First-principles data

| crystal | symmetry | case | theory | result | observed |
|---|---|---|---|---|---|
| trigonal Nb2C (diniobium carbide) | P-3m1, no. 164 | (11-20) surface plane, 7.8 Å film | DFT-PBE | surface energy per unit area 2.97 J m⁻² | - |
| rhombohedral K4ZnAs2 | R-3m, no. 166 | - | MACE-MPA-0 (machine-learned potential) | atomic volume 37.3 A^3/atom | volume 36.67 Å³/atom (293 K, diffraction) |